Task: estimate the r²SCAN+U result for trigonal Cs$_2$Os$_2$Mo$_6$O$_{27}$ (P$\bar{3}$).
Answer: formation energy per atom -1.76 eV/atom

Task: estimate the DFT-r2SCAN result for orthorhombic CuSi$_4$P$_3$ (Amm2).
Answer: atomic volume 18.4 A^3/atom

Task: estimate the DFT-PBE result for orthorhombic Gd$_2$MoO$_6$ (Ccce).
Answer: maximum atomic magnetic moment μ$_{max}$ 6.79 Bohr magnetons, J$_s$ 0.00 T and min(E$_{non}$-FM) − E$_{FM}$ -7 meV per magnetic atom

Q: What does DFT-r2SCAN give for Cs13Ag5F19 (P-1) (remark: the magnetic order is undecided)?
A: The maximum atomic magnetic moment μ$_{max}$ is 0.48 Bohr magnetons, the J$_s$ is 0.01 T and the min(E$_{non}$-FM) − E$_{FM}$ is 0.0 meV per magnetic atom.

Task: estimate the DFT-r2SCAN result for Ca2CrRuO6 (P2_1/c, No. 14).
Answer: calculated minimum vertical gap between the valence and conduction bands 0.62 eV

Q: What does DFT-r2SCAN give for tetragonal Pd$_2$PbSn$_3$ (P$\bar{4}$m2)?
A: The calculated band gap is 0.00 eV.

Q: What does r²SCAN, harmonic give for tetragonal Ag$_3$F$_2$ (I4/mmm)?
A: The min. optical phonon freq. at Γ (DFT-r2SCAN, neg. if imag.) is -37 cm-1, the r2SCAN frequency of the highest-lying Γ phonon before the LO-TO correction is 328 cm-1, the lowest r2SCAN vibrational frequency among modes that double the unit cell (negative for an imaginary mode) is -36 cm-1, the largest imaginary phonon frequency (r2SCAN, given as negative, 0 if none) is -37 cm-1 and the r²SCAN maximum phonon frequency ω$_{max}$ is 369 cm-1.

Q: What does DFT-r2SCAN give for hexagonal FeCoSi (P6$_3$/mmc)?
A: The net spin moment is 1.09 μB/atom.

Task: estimate the DFT-r2SCAN result for Cs14Cu11O13 (C2).
Answer: atomic volume 27.0 A^3/atom

Task: estimate the r²SCAN+rVV10 result for monoclinic LiPH$_3$Cl (P2$_1$/m).
Answer: calculated band gap 4.85 eV

Q: What does DFT-r2SCAN give for orthorhombic Cr$_2$Ir$_3$B$_4$ (Cmmm)?
A: The atomic volume is 10.3 A^3/atom.

Q: What does DFT-r2SCAN give for orthorhombic Zr$_2$TiSi$_6$ (Cmcm)?
A: The formation energy per atom is -0.61 eV/atom.

Task: estimate the PBEsol+DMFT at 600 K, paramagnetic result for monoclinic CuMn$_2$Ge$_2$O$_6$(OH)$_4$ (P2$_1$/c) (double counting: following, kelvin: 600).
Answer: largest long-lived local moment along one axis in paramagnetic DMFT 3.9 Bohr magnetons and largest instantaneous local magnetic moment along one axis from DMFT 4.00 Bohr magnetons

Q: What does PBE0 give for orthorhombic KNiCoF$_6$ (Pmmm)?
A: The electronic band gap at the PBE0 level is 3.40 eV.

Q: What does DFT-r2SCAN give for Ba4Cu3Ge20 (Pm-3n)?
A: The formation energy per atom is -0.33 eV/atom.

Q: What does r²SCAN+rVV10 give for tetragonal RbAlF$_4$ (P4/mbm)?
A: The formation energy per atom is -3.70 eV/atom.

Q: What does r²SCAN+rVV10 give for orthorhombic NiS$_2$ (Pbca)?
A: The formation energy per atom is -0.36 eV/atom.
Measurements on NiS2 (Pa-3) find a formation enthalpy of -131.4 kJ/mol (298 K).

Task: estimate the DFT-HSE06 result for tetragonal Cs$_2$Na$_2$PbTe$_4$ (P4$_2$/mcm).
Answer: calculated band gap 0.98 eV

Task: estimate the DFT-PBE result for trigonal Be$_2$Mo$_3$N$_4$ (P$\bar{3}$m1).
Answer: net spin moment 0.00 μB/atom

Q: What does DFT-HSE06 give for orthorhombic Ba$_2$PtSn (Cmcm)?
A: The formation energy per atom is -0.72 eV/atom.

Task: estimate the DFT-r2SCAN result for monoclinic Hf$_2$N$_2$Te (C2/c).
Answer: atomic volume 18.8 A^3/atom

Task: estimate the r²SCAN+U result for triclinic Mn$_3$Al$_8$O$_{18}$ (P$\bar{1}$).
Answer: modulus of rigidity 134 GPa and Young's modulus E 336 GPa

Task: estimate the r²SCAN+rVV10 result for Sr2ZrCl8 (P21/c).
Answer: crystallographic density D$_x$ 2.90 g/cm3, decomposition energy (negative if stable) 51 meV atom⁻¹ and crystal binding energy relative to isolated atoms 4.38 eV/atom

Task: estimate the r²SCAN+rVV10 result for monoclinic CsK$_2$Au$_3$Bi$_2$ (C2/m).
Answer: atomic volume 33.9 A^3/atom

Q: What does DFT-PBEsol give for spinel MnO$_2$ (compare: structure)?
A: The PBEsol equilibrium volume is 10.71 A^3/atom, the PBEsol formation energy is -1.641 eV/atom and the maximum local magnetic moment (PBEsol) is 2.46 Bohr magnetons.
In experiments on MnO2 (P42/mnm), the volume is 9.21 Å³/atom (diffraction). In experiments on MnO2 (phase not stated), the formation enthalpy is -520 kJ/mol (298 K).

Q: What does r²SCAN+U+rVV10 give for Li2CoCl4 (Cmmm)?
A: The calculated minimum vertical gap between the valence and conduction bands is 3.29 eV.

Task: estimate the DFT-r2SCAN result for orthorhombic PtSnTe (Pca2$_1$).
Answer: formation energy per atom -0.56 eV/atom

Q: What does DFT-r2SCAN give for Mn2Pt2Al (I4/mmm)?
A: The crystallographic density D$_x$ is 12.00 g/cm3, the crystal binding energy relative to isolated atoms is 5.02 eV/atom and the density of states at the Fermi level is 0.325 per eV per atom.

Task: estimate the r²SCAN+U result for rhombohedral Rb$_2$Ba$_2$V$_3$F$_{12}$ (R$\bar{3}$m) (remark: the magnetic order is undecided).
Answer: net spin moment 0.00 μB/atom

Task: estimate the r²SCAN+rVV10 result for hexagonal RbLuSe$_2$ (P6$_3$/mmc).
Answer: calculated band gap 2.33 eV

Task: estimate the r²SCAN+U result for orthorhombic Cs$_3$CoO$_3$(O$_2$) (Immm).
Answer: maximum atomic magnetic moment μ$_{max}$ 2.81 Bohr magnetons, J$_s$ 0.00 T and min(E$_{non}$-FM) − E$_{FM}$ -18 meV per magnetic atom

Q: What does r²SCAN+rVV10 give for cubic BaHgSe$_2$ (Pa$\bar{3}$)?
A: The atomic volume is 32.6 A^3/atom.
Experiment gives BaHgSe2 (Pmc21) a volume of 30.76 Å³/atom (153 K, diffraction).